Calculated properties

Calculations on (SF3)(BF4) (P213) with r2SCAN+rVV10 yield an atomic volume of 13.3 Å3/atom. As measured, (SF3)(BF4) (Pnma) has a volume of 13.77 Å³/atom (diffraction).
Calculations on Sr3Si4As (R-3m) with r2SCAN+rVV10 yield a ratio of the two largest principal plasma energies (smaller/larger) of 1, a solar absorptance αs (flat surface) of 63 %, a T_vis (daylight, 10 nm thick film) of 39 %, a localized surface plasmon resonance quality factor −ε1/ε2 at 633 nm of 0.00, a reflectance at 633 nm of 35 % and a reflectivity difference ΔR between polarisations at λ = 633 nm of 2 points.
Calculations on ZnSb2 (I-42d) with r2SCAN+rVV10 yield an E_form of 0.03 eV/atom.
With r2SCAN, we obtain for Mg2PN3 (Cmc21) an elastic shear modulus of 94 GPa and an E of 237 GPa.
With r2SCAN, we obtain for ZnMoN2 (P6_3mc) a magnetic moment per atom of 0.00 μB per atom.
With HSE06+D3, we obtain for AgAl2P5 (I-42m) an atomic volume of 19.1 Å3/atom.
Calculations on SmNiH3 (Cmcm) with r2SCAN yield a D_calc of 7.10 g/cm^3, a signed distance to the hull of all other phases (positive above) of 19 meV/atom and a density of states at the Fermi level of 0.16 per eV per atom.
Calculations on the Co2NiB(001) surface (Pnma) with r2SCAN yield an electron work function of 4.87 eV.